Simulation summary

We ran LAK on monoclinic ordered Hf₀.₂₅Ti₀.₇₅O₂ [No. 8] (remark: doubtful) and found that its hole eff. mass (directional harmonic avg.) is 4.427 m₀.
When monoclinic Fe₂GaN [No. 4] (+2% biaxial strain parallel to (010)) is calculated with GGA-PBEsol, the magnetic moment per atom is 0.47 μB/atom.
We ran GGA-PBEsol on tetragonal Ag₂Cd [No. 139] (+1.5% biaxial strain parallel to (001)) and found that its density of states within about 0.2 eV of the Fermi energy is 0.285 states/eV per atom and its average in-plane normal stress (+ tensile, − compressive) is 1.381 GPa.
We ran AM05 on Pt6GeSi2 [P-62m] (-1% biaxial strain in the (0001) plane) and found that its density of states within about 0.2 eV of the Fermi energy is 0.232 states/eV per atom.
When orthorhombic manganese phosphide [No. 62] is calculated with PET-OMat-S (machine-learned potential) (remark: doubtful: it relaxed to a cell whose proportions differ from the given one's by over 8%), the formation energy is -0.66 eV atom⁻¹. Experimentally, it has a formation enthalpy of -113 kJ/mol (B31, 298 K).
We ran LDA on orthorhombic ordered Si₀.₅Ge₀.₅ [No. 51] and found that its lowest zone-centre optic mode frequency (negative when imaginary) is 101.1 cm⁻¹.
We ran GGA-PBEsol on cubic ordered Mg₀.₇₅Cd₀.₂₅O [No. 221] (at p = 4.5 GPa) and found that its lattice constant a is 4.355 angstrom, its density ρ is 5.011 g/cm³, its mean nearest-neighbour (NN) spacing is 2.178 angstrom, its smallest first-neighbour distance of magnesium is 2.178 angstrom, its largest Mg–ligand distance in the first coordination shell is 2.178 angstrom and its volumetric strain is -2.705 %.
We ran PBEsol0 on Pb3SnTi2O9 [P4/mmm] and found that its calculated minimum direct band gap is 3.589 eV.
We ran r²SCAN on orthorhombic GeHf₂O₆ [No. 21] and found that its volume is 21.7 Å³/atom.
When rhombohedral RhCo [No. 166] (+1.2% biaxial strain parallel to (112̄0)) is calculated with GGA-PBE, the magnetic moment per atom is 1.19 μB/atom.
When monoclinic Ru₂Ni₂CuAl₅ [No. 10] (+1.2% uniaxial strain parallel to [001]) is calculated with GGA-PBEsol, the lattice constant a is 6.362 angstrom, the unit-cell edge length b is 2.998 angstrom, the unit-cell parameter c is 6.623 angstrom, the density ρ is 6.818 g/cm³, the mean nearest-neighbour (NN) spacing is 2.517 angstrom and the smallest first-neighbour distance of aluminum is 2.478 angstrom.
When hexagonal Be₂InN₂Cl [No. 187] is calculated with GGA-PBE, the density ρ is 4.784 g/cm³, the mean nearest-neighbour (NN) spacing is 1.978 angstrom, the lattice constant a is 3.062 angstrom, the unit-cell parameter c is 8.392 angstrom and the In-site bond length averaged over the 6 nearest neighbours is 2.360 angstrom.
We ran MACE-MPA-0 (machine-learned potential) on tetragonal MoCoNi [No. 107] and found that its bulk modulus B is 184 GPa.
When HgZnS2 [P3m1] is calculated with GGA-PBEsol (remark: doubtful: the gap is so narrow that the bands may be inverted), the hole eff. mass (directional harmonic avg.) is 0.127 m₀.
We ran GGA-PBEsol on tetragonal HfNbN₂ [No. 123] (at the lattice parameters of HfZrN₂) and found that its elastic stiffness coefficient c33 is 507.9 GPa, its elastic stiffness coefficient c44 is 104.5 GPa, its νH is 0.259, its vL (polycrystal) is 6.267 km s⁻¹, its speed of sound (shear waves, polycrystal) is 3.574 km s⁻¹ and its ΘD (elastic) is 523.0 K.
When trigonal Y₂PTe₂S [No. 164] (at p = 8 GPa) is calculated with r²SCAN, the calculated electronic band gap is 0.00 eV.
When tetragonal germanium dioxide [No. 92] (at p = 4 GPa) is calculated with HSE06, the calculated electronic band gap is 5.32 eV. Experiment gives GeO2 (amorphous) at ambient pressure an optical gap of 5.6 eV (absorption edge, fused glass).
We ran GGA-PBE on CdFeSTe [Pmmm] and found that its density of states within about 0.4 eV of the Fermi energy is 0.907 states/eV per atom and its largest single-site spin moment (m_max) is 3.010 μ_B.
We ran MS2 on tetragonal ordered Ge₀.₅Si₀.₅O₂ [No. 82] (remark: doubtful) and found that its hole eff. mass (directional harmonic avg.) is 5.902 m₀.
We ran PET-OMAD-S (machine-learned potential) on GaAl3 [C2/m] (-3% biaxial strain in the (001) plane) and found that its volume is 16.0 Å³/atom.
When Bi4PO4I [C2/m] (+1.5% biaxial strain in the (001) plane) is calculated with GGA-PBEsol, the elastic strain energy is 3.315 meV/atom and the average in-plane normal stress (+ tensile, − compressive) is 1.967 GPa.
We ran GW (G0W0 from PBEsol) on β-sodium disulfide (+3% biaxial (0001) strain at constant perpendicular cell length) and found that its calculated minimum direct band gap is 2.902 eV.
We ran GGA-PBEsol on Fe2NiPtB4 [Pm] (-3% biaxial strain in the (001) plane) and found that its density of states within about 0.2 eV of the Fermi energy is 0.410 states/eV per atom, its spin polarization ratio near the Fermi energy is -37.34 %, its largest single-site spin moment (m_max) is 0.820 μ_B, its elastic strain energy is 15.42 meV/atom and its average in-plane normal stress (+ tensile, − compressive) is -10.06 GPa.
When trigonal ordered Sn₀.₁₂₅Si₀.₃₇₅Ge₀.₅ [No. 156] is calculated with GGA-PBE, the calculated electronic band gap is 0.00 eV.
When ScGaAl2N4 [P4mm] is calculated with PET-OMat-S (machine-learned potential), the Hill-averaged shear modulus GH is 153.7 GPa, the VRH Young's modulus is 370.8 GPa, the elastic stiffness coefficient c11 is 449.7 GPa, the elastic stiffness coefficient c12 is 31.36 GPa, the elastic stiffness coefficient c13 is 144.4 GPa and the elastic stiffness coefficient c33 is 353.5 GPa.
We ran r²SCAN on hexagonal MgIn₂SiO₆ [No. 187] and found that its calculated electronic band gap is 0.71 eV.
When cubic ordered Mg₀.₇₅Zn₀.₂₅O [No. 221] (-3% uniaxial strain parallel to [111]) is calculated with HSE06@PBE, the calculated minimum direct band gap is 4.855 eV.
When monoclinic TaWMo₂ [No. 10] (-2% biaxial strain parallel to (001)) is calculated with GGA-PBE, the volume is 16.1 Å³/atom.
We ran MACE-MPA-0 (machine-learned potential) on cubic strontium titanate [No. 221] (at p = 20 GPa) and found that its volume is 11.2 Å³/atom. When SrTiO3 (Pm-3m) at ambient pressure is measured, the volume is 11.85 Å³/atom (diffraction).
When Al2GaP2As [P3m1] (+3% biaxial strain in the (10-10) plane, other dimensions held) is calculated with LDA, the conduction-band effective mass is 0.08 m₀.
We ran LDA on a nanosheet of Ge₂NCl and found that its electron affinity χ is 4.33 eV.
We ran rev-vdW-DF2 on monoclinic Cr₃MoAs₄ [No. 10] and found that its magnetic moment per atom is 0.88 μB/atom.